First-principles data

| Formula | Space group | System | measured | Method | Remark | Result |
|---|---|---|---|---|---|---|
| polydymite (Ni3S4) | - | - | a = 9.46 Å (cubic) | LAK | - | unit cell dimension a 9.727 Å |
| cotunnite-type CaH2 | Pnma | - | formation enthalpy = -186 kJ/mol (298 K, standard heat of formation) | HSEsol | - | E_f -0.67 eV per atom |
| Cu2PbO2 | C2/c | - | - | PBE | - | E_f -0.68 eV per atom |
| PrB6 | Pm-3m | - | - | BEEF-vdW | - | E_f -0.48 eV per atom |
| CaMg2Bi2 | P-3m1 | on the r2SCAN+rVV10 structure | - | evGW0 | - | theoretical minimum direct energy gap 1.54 eV |
| YNi2B2C | I4/mmm | - | a = 3.526 Å (diffraction) | BEEF-vdW | - | unit cell dimension a 3.556 Å; length of lattice vector c 10.427 Å |
| phase II CsNO3 | - | - | - | HSE06 | - | theoretical energy gap 5.53 eV |
| tremolite Ca2Mg5Si8O24H2 | - | - | volume = 11.04 Å³/atom (diffraction) | LDA | - | volume 10.7 A^3/atom |
| Ruddlesden-Popper ZrBa2S4 | - | - | - | vdW-DF-cx | - | E_f -2.04 eV per atom |
| Heusler InTiPd2 | - | - | - | vdW-DF2 | - | spin magnetic moment of Ti 0.00 Bohr magnetons |
| α-SnO | P4/nmm | - | formation enthalpy = -280.7 kJ/mol (298 K) | r²SCAN+rVV10, corrected for spin-orbit coupling | - | E_f -1.41 eV per atom |
| CeTl2P2S7 | P21/c | - | - | MS2 | - | E_f -0.82 eV per atom |
| green phase CuDy2BaO5 | - | - | - | PBEsol | 4f moments left out | spin magnetic moment of Cu 0.53 Bohr magnetons |
| KSb5S8 | Pc | - | - | LAK | it relaxed far from the starting structure | E_f -0.49 eV per atom |
| tetragonal U3Si | - | - | formation enthalpy = -105 kJ/mol (at 298 K, by calorimetry) | PET-OMATPES (a learned potential that was trained on r²SCAN), at its own relaxed structure and not DFT's | - | E_f -0.26 eV per atom |
| CdNa2Ge2Se6 | Cc | - | volume = 27.11 Å³/atom (296 K, diffraction) | vdW-DF-cx | - | volume 27.3 A^3/atom |
| wulfenite (PbMoO4) | I41/a | - | shear modulus = 25 GPa (wulfenite, single crystal, 298 K, isotropic average), Young's modulus = 66 GPa, Poisson's ratio = 0.35, C11 = 109.2 GPa (single crystal), C12 = 68.3 GPa (experiment of Coquin 1971), C13 = 53 GPa (wulfenite, 298 K) | B3LYP | - | effective isotropic shear modulus μ 21.6 GPa; effective isotropic Young modulus Y 58.3 GPa; isotropic transverse contraction ratio 0.353; C11 96.6 GPa; C12 61.3 GPa; C13 49.0 GPa |
| Nd2Te3 | Pnma | - | Nd2Te3 (phase not stated): formation enthalpy = -190 kcal/mol, or -1.65 eV/atom (298 K) | vdW-DF3-opt2 | - | E_f -1.49 eV per atom |
| Heusler MnFe2Si | - | - | volume = 10.92 Å³/atom (diffraction) | MS2 | - | volume 10.7 A^3/atom |
| EuF2 | Fm-3m | - | static permittivity = 7.7 (298 K, at 1-300 kHz) | HSEsol | - | static relative permittivity 8.4 |
| Nb2K3AsSe11 | Cc | geometry optimized at the r²SCAN+rVV10 level | - | mBJ | - | theoretical energy gap 1.59 eV |
| GdB6 | Pm-3m | - | Young's modulus = 209 GPa (polycrystal, 96.7% dense), C11 = 467 GPa (single crystal, 200 K, ultrasonic), C12 = 51 GPa (single crystal, 200 K, ultrasonic) | r²SCAN+D3 | - | effective isotropic shear modulus μ 105 GPa; effective isotropic Young modulus Y 265 GPa; isotropic transverse contraction ratio 0.258; C11 500 GPa; C12 23.6 GPa; C13 23.6 GPa |
| Ni3V2O8 | Cmce | - | volume = 10.70 Å³/atom (299 K, diffraction) | PBE0 | - | volume 10.7 A^3/atom |
| mohite (SnCu2S3) | - | - | formation enthalpy = -264 kJ/mol (from its formation enthalpy from sulphides) | vdW-DF2 | - | E_f -0.41 eV per atom |
| InKSe2 | C2/c | geometry optimized at the r²SCAN+rVV10 level | InKSe2 (C2/c): optical gap = 2.71 eV (at an unstated temperature, from a Tauc plot of absorption, on a film) | DD-RSH-CAM with spin-orbit coupling | - | theoretical energy gap 3.22 eV |
| CdTbCsSe3 | Cmcm | - | band gap = 2.6 eV (single crystal, (001) face) | LAK | 4f levels left out | theoretical energy gap 2.87 eV |
| rock-salt CaO | Fm-3m | - | highest zone-centre phonon = 311 cm⁻¹ | revPBE+D3 | without LO-TO splitting | highest Γ-point phonon frequency 280 cm^-1 |
| hexagonal ZnS | - | using the r²SCAN-relaxed structure | band gap = 3.91 eV (2H, 2 K, gap at Gamma) | evGW0 | - | theoretical energy gap 3.97 eV |
| WNa3O4Cl | P4/nmm | - | volume = 16.83 Å³/atom (293 K, diffraction) | r²SCAN | - | volume 16.3 A^3/atom |
| BeI2 | I41/acd | - | volume = 33.01 Å³/atom (diffraction) | rVV10 | - | volume 33.2 A^3/atom |
| B2 IrY | - | - | - | r²SCAN | in its own antiferromagnetic order | net magnetic moment μ 0.00 μB/atom |
| Ag3VO4 | C2/c | on the r2SCAN structure | - | an optimally tuned hybrid with spin-orbit coupling | - | theoretical minimum direct energy gap 3.36 eV |